- GaAlO3 [Pna2_1]: r2SCAN+rVV10 cell volume per atom 9.6 Å^3/atom
- Ca16GeMo15O48 [P-1]: r2SCAN+U elastic shear modulus 83 GPa, tensile modulus 216 GPa
- Mg2ScSbO6 [R3]: HSE06 magnetization M 0.00 μB/atom
- PbZn15Ta8N24 [P1]: HSE06 heat of formation -0.52 eV per atom
- RbAg2In3 [Cmcm], neutral In vacancy: r2SCAN change in net magnetic moment per vacancy 0.00 μB
- Ag2InGaS4 [I-4]: HSE06+D3 calculated smallest direct band-gap energy Eg,dir 1.93 eV, calculated E_gap with SO coupling 1.92 eV, density ρ 4.92 g/cm3, decomposition energy ΔEd (compound minus competing phases) 0 meV per atom
- tristrontium aluminate [P2_1/c]: r2SCAN+rVV10 heat of formation -3.09 eV per atom; vs experiment: Sr3Al2O6 (Pa-3): formation enthalpy -844.79 kcal/mol (298 K)
- MgCdZn2S4 [I-42m]: r2SCAN+rVV10 heat of formation -1.08 eV per atom
- Cs4CaF6 [R-3c], (12-32) surface: r2SCAN+rVV10 E_surf 0.39 J/m^2
- DyAl2Si2 [P-3m1]: r2SCAN (remark: 4f levels left out) calculated electronic band gap 0.00 eV
- Hf3Ge [P4_2/n], (1 3 0) facet: r2SCAN electron work function 3.69 eV
- ErNiGeH [P-3m1]: r2SCAN cell volume per atom 14.1 Å^3/atom
- Nb48GaSi15 [P1], (1 -1 0) facet: r2SCAN E_surf 2.18 J/m^2
- CrFe4 [Fmmm], (1 0 0) facet: r2SCAN electron work function 3.97 eV
- CaMgAl3 [I-4m2], (110) surface: r2SCAN electron work function 3.91 eV
- Ni6SiAs [P4/mmm], (1 1 2) facet, slab: large: BEEF-vdW, on RPBE's structures BEEF-vdW hydrogen adsorption energy E_ads -0.645 eV
- 24R-silicon carbide, (11-20) facet: DD-RSH-CAM, as a correction to r2SCAN+rVV10 DD-RSH-CAM electron affinity 3.78 eV, DD-RSH-CAM ionization energy (IE) of the lowest-energy facet 6.61 eV; vs experiment: SiC (4H, P63mc): electron affinity 3.2 eV; SiC (cubic, F-43m): ionisation energy 7 eV (photoemission threshold)
- zirconium molybdate [C2/m]: optB86b-vdW calculated electronic band gap 2.93 eV
- Ag2InAlTe2Se2 [C2]: r2SCAN+rVV10 cell volume per atom 28.8 Å^3/atom
- Cu3MgFe2O8 [R-3m]: r2SCAN+U+rVV10 density ρ 5.35 g/cm3, decomposition energy ΔEd (compound minus competing phases) 20 meV per atom, electronic density of states at the Fermi level N(EF) 0.29 per eV per atom
- Sc3O4 [Cmmm]: r2SCAN+rVV10 heat of formation -3.59 eV per atom
- Y3Pd2Au3 [P-62m]: r2SCAN bulk modulus B0 99 GPa
- Cd6FeO8 [I4/mmm]: r2SCAN bulk modulus B0 134 GPa
- K2MgGeTe4 [I-42m]: HSE06 calculated smallest direct band-gap energy Eg,dir 1.43 eV
- AlB2-type tantalum diboride [P6/mmm]: PBEsol bulk modulus B0 320 GPa; vs experiment: bulk modulus 336.3 GPa (AlB2-type hexagonal, powder, equation of state from high-pressure X-ray diffraction)
- FeB-type thorium monosilicide: r2SCAN bulk modulus B0 99 GPa
- Hf7IrO16 [P1], (110) surface: r2SCAN (remark: may be polar) E_surf 1.55 J/m^2
- Cu2C3S3 [P-1]: r2SCAN bulk modulus B0 62 GPa
- alpha-BaZn2As2, hydrogen interstitial: the study of a defect (r2SCAN, against HSE06's band edges) defect formation energy (DFE) with EF at the center of the band gap, under defect-favoring growth conditions 1.52 eV
- Pt2Al3 [P-3m1], (01-11) surface: r2SCAN+rVV10 electron work function 4.46 eV
- NbVO5 [Pnma], (0 1 1) facet: r2SCAN E_surf 0.54 J/m^2
- Ga2SnTe [I-42d], (110) surface, sites: 1: RPA, on RPBE's structures (remark: relaxed again to a volume 9% larger than its try's) adsorption energy of CO in the random phase approximation -0.05 eV